With DFT-r2SCAN, we obtain for Ga3AlPAs3 in Pmm2 ((001) plane strained biaxially by -1.5%) a largest Ga–ligand distance in the first coordination shell of 2.433 Å and a strain perpendicular to the (001) plane of 1.315 %.
Calculations on Ag2ZnSiS2TeSe in P1 with DFT-r2SCAN yield an atomic volume of 23.5 Å³/atom.
With OFR2, we obtain for γ-silicon nitride ([001]–[110] shear strain: +5.4%) an energy relative to the unstrained structure of 25.33 meV per atom and a shear stress of 18.00 GPa.
With SevenNet-l3i5 (machine-learned potential), we obtain for VSiO2 in R-3m an elastic stiffness c44 of 74.27 GPa, a Poisson's ratio (Voigt–Reuss–Hill average) of 0.308, an isotropic aggregate VP of 10.73 km/s, a transverse sound velocity vt of the polycrystalline aggregate of 5.654 km/s and a Debye temperature ΘD from the average sound velocity of 879.6 K.
Calculations on Pt3In2Te2 in R-3m with DFT-PBEsol yield an elastic stiffness c33 of 118.5 GPa, an elastic stiffness c44 of 27.86 GPa, a Poisson's ratio (Voigt–Reuss–Hill average) of 0.339, an isotropic aggregate VP of 3.335 km/s, a transverse sound velocity vt of the polycrystalline aggregate of 1.646 km/s and a Debye temperature ΘD from the average sound velocity of 199.9 K.
With rev-vdW-DF2, we obtain for PbCd2Se2S in Cm (remark: doubtful: the cell and its end members may not have kept one structure) a formation energy referenced to the Imm2 phases of PbCd2S3 and PbCd2Se3 of -1.218 meV per atom.
Calculations on CaAl2Te4 in P4/nbm with DFT-HSE06 yield a calculated band gap of 1.98 eV.
With DFT-PBEsol, we obtain for Ag2BiGaTe4 in I-4 a conduction-band effective mass of 0.28 mₑ.
With MACE-MPA-0 (machine-learned potential), we obtain for LiY2O3H in Immm a Voigt–Reuss–Hill shear modulus of 90.87 GPa, an isotropic Young's modulus in the Voigt–Reuss–Hill (VRH) scheme of 223.0 GPa, a Poisson's ratio (Voigt–Reuss–Hill average) of 0.227, an isotropic aggregate VP of 7.046 km/s, a transverse sound velocity vt of the polycrystalline aggregate of 4.187 km/s and a Debye temperature ΘD from the average sound velocity of 626.4 K.
Calculations on ScSb2S4Br in C2/m with DFT-r2SCAN yield an atomic volume of 24.8 Å³/atom.
With r2SCAN+rVV10, we obtain for Hf2SnS2Se4 in P3m1 (remark: doubtful: it includes the strain energy of another functional's geometry) an enthalpy of formation of -1.25 eV/atom.
Calculations on BaZn2O3 in Immm with DFT-HSE06 yield a calculated band gap of 3.01 eV.
With DFT (LDA), we obtain for cubic antiperovskite Ba3SnO an atomic volume of 30.2 Å³/atom. Experimentally, it has a volume of 32.34 Å³/atom (diffraction).
Calculations on Ti2IrCo5 in Amm2 with DFT-HSE06 yield a N(E) within ~0.2 eV of EF of 0.638 states/eV per atom.
With DFT (LDA), we obtain for MnP-type PdSi in Pnma (-3.6% uniaxial strain along [001]) a N(E) within ~0.2 eV of EF of 0.261 states/eV per atom.
Calculations on IrPt3 in P4/mmm with PET-OMAD-S (machine-learned potential) yield a Voigt–Reuss–Hill shear modulus of 93.95 GPa, an isotropic Young's modulus in the Voigt–Reuss–Hill (VRH) scheme of 253.9 GPa, an elastic stiffness c11 of 416.1 GPa, an elastic stiffness c12 of 203.3 GPa, an elastic stiffness c13 of 239.7 GPa and an elastic stiffness c33 of 368.6 GPa.